Computed values

According to MGGAC, AgHS [Aem2] has a calculated band gap of 2.39 eV. At the r2SCAN level, Sn substituting for Ge in Y5Ge3 [P6_3/mcm] (1 of 12 replaced) shows a mean density of states in a window of roughly ±0.4 eV centred on E_F of 0.532 states/eV per atom. According to mBEEF, the (10-11) surface of BaCa2Mg2Sn2 [R-3m] (4.3 Å film) has a mean density of states in a window of roughly ±0.2 eV centred on E_F of 0.511 states/eV per atom. At the HSE06 level, the (11-20) surface plane of Y2ZnGa3 [P3m1] (4.3 Å thick film) shows a calculated band gap of 0.00 eV. At the PBEsol+DMFT level, Nb2Co3Zn2 [R-3m] shows a maximum long-time d-shell magnetic moment in the paramagnetic phase of 0.616 μ_B, a largest instantaneous d-electron local moment of 1.749 μ_B and an effective mass enhancement of 1.759. According to PBEsol, the (110) surface plane of TiCoNiZn [F-43m] (4.1 Å thick film) has a mean density of states in a window of roughly ±0.2 eV centred on E_F of 0.683 states/eV per atom. At the GW (G0W0 from r²SCAN) level, Sb2Ge2O7 [C2/m] shows a calculated band gap of 3.10 eV. At the DD-r²SCANH level, Sn substituting for P in strontium diphosphate [C2/m] (25% Sn-doped) shows a calculated largest energy gap near the Fermi level of 4.156 eV, a calculated HOMO-LUMO energy gap ΔE_HL of 2.890 eV, a total magnetization of the cell of 1 μ_B and a maximum local spin moment of 0.726 μ_B. At the MACE-MPA-0 (machine-learned potential) level, V4Rh4Co [I4/mmm] shows a V/N of 13.4 A^3/atom. At the HSE06 level, La substituting for Sc in ScIrAu2 [P4/mmm] (1 of 8 replaced) shows an energy of substitution of 1.26 eV. At the MS-PBEl level, P substituting for S (site 1 of 3) in Y3CuSnS7 [P6_3] (1 of 14 replaced) (remark: doubtful: the moment doesn't fit the electron count, so bands are partly filled on this k-mesh) shows a total magnetization of the cell of 0.848 μ_B and a maximum local spin moment of 0.154 μ_B. According to r2SCAN, Ti substituting for Ir in K2NaIrH6 [Fm-3m] (1 of 4 replaced) has a lattice parameter a of 8.102 angstrom, an avg. dopant–NN distance (6 neighbors) of 1.867 angstrom and a ΔV_atom/V_atom of 3.102 %. At the r2SCAN level, a neutral vacancy on the O sublattice in rhombohedral lanthanum cobalt oxide (supercell size: 40 atoms, reference: pure elements) (remark: doubtful: the cells may be in different spin or electronic states, so their differences needn't come from the stated change) shows a formation energy of 3.78 eV. In experiments on AlSb (F-43m), the volume is 28.86 Å³/atom (diffraction). According to HSE06, AlSb [P42/mnm] has a V/N of 30.9 A^3/atom. According to PBEsol, a neutral N vacancy (next to 6 Hf) in Hf4NbC2N3 [C2/m] (30-atom cell) has a mean density of states in a window of roughly ±0.4 eV centred on E_F of 0.290 states/eV per atom. At the PBEsol level, a (11-20)-oriented film of BaMgAu2 (approximately 14 Å thick, indexed in the ordered unit cell, with Cu on the outermost Au sites) shows a mean density of states in a window of roughly ±0.2 eV centred on E_F of 0.543 states/eV per atom.